When cubic Ge6SiO8 (F-43m, #216) is calculated with DFT-PBEsol, the E_f is -1.54 eV atom⁻¹.

We ran r²SCAN+D3(BJ)-ATM on tetragonal Li2CdBr4 (P-42m, #111) and found that its E_f is -1.57 eV atom⁻¹.

When alpha-As2Te3 (C2/m) is calculated with MS0 (remark: doubtful: it includes the strain energy of another functional's geometry), the E_f is 0.00 eV atom⁻¹. Experiment gives it a formation enthalpy of -37.7 kJ/mol (monoclinic, 298.15 K).

When cubic HfNiCuIn (F-43m, #216) is calculated with optB86b-vdW, the E_f is -0.33 eV atom⁻¹.

When rhombohedral Sr4SnTe5 (R-3m, #166) is calculated with MS2 (remark: doubtful: it includes the strain energy of another functional's geometry), the E_f is -1.50 eV atom⁻¹.

When monoclinic TaNb3As4 (C2, #5) is calculated with DFT (r2SCAN), the E_f is -0.76 eV atom⁻¹.

We ran DFT (r2SCAN) on rhombohedral MgP3 (R-3m, #166) and found that its E_f is -0.22 eV atom⁻¹.

We ran PET-OMat-S (machine-learned potential) on hexagonal rubidium dichloroiodide (P63/mmc, #194) and found that its E_f is -1.30 eV atom⁻¹. When RbICl2 (Pnma) is measured, the formation enthalpy is -491.3 kJ/mol (powder, reaction calorimetry with aqueous silver nitrate).

We ran SOGGA on Ca2AuZn6 (P-3m1) and found that its E_f is -0.28 eV atom⁻¹.

We ran DFT (LDA) on Cd4SeS2Te (Pm) and found that its E_f is -0.55 eV atom⁻¹.

We ran DFT (LDA) on rhombohedral Sc2S2Se (R-3m, #166) and found that its E_f is -1.91 eV atom⁻¹.

When Sr2PtZn (P4/mmm) is calculated with DFT (r2SCAN), the E_f is -0.49 eV atom⁻¹.

When orthorhombic Pb4SnS3Se2 (Imm2, #44) is calculated with hybrid DFT (HSE06), the E_f is -0.53 eV atom⁻¹.

We ran PET-MAD-S 1.6 (machine-learned potential) on hexagonal PdCu2Sn2 (P-6m2, #187) and found that its E_f is -0.11 eV atom⁻¹.

We ran r²SCAN+SOC on monoclinic Na3Tl2Br5 (C2/m, #12) and found that its E_f is -1.50 eV atom⁻¹.

When tetragonal HfZrSi (P4/nmm, #129) is calculated with DFT (r2SCAN), the E_f is -0.63 eV atom⁻¹.

When tetragonal Mg4AuCu3 (P4/mmm, #123) is calculated with DFT (r2SCAN), the E_f is -0.20 eV atom⁻¹.

We ran MS-B86bl on orthorhombic KSrI3 (Cmcm, #63) and found that its E_f is -1.70 eV atom⁻¹.

When monoclinic BiTeS2 (C2, #5) is calculated with optB86b-vdW (remark: doubtful: it includes the strain energy of another functional's geometry), the E_f is -0.23 eV atom⁻¹.

When rhombohedral La2ZnNiO6 (R-3, #148) is calculated with r²SCAN+rVV10, the E_f is -2.62 eV atom⁻¹.

We ran DFT (r2SCAN) on tetragonal K2MgSnTe4 (I-42m, #121) and found that its E_f is -0.92 eV atom⁻¹.

We ran DFT (r2SCAN) on WSe3 (Imma) and found that its E_f is -0.11 eV atom⁻¹.

We ran vdW-DF-cx on trigonal Na2La2SSe3 (P3m1, #156) and found that its E_f is -1.86 eV atom⁻¹.

We ran TM on rhombohedral Mg3Sc2 (R-3m, #166) and found that its E_f is 0.02 eV atom⁻¹.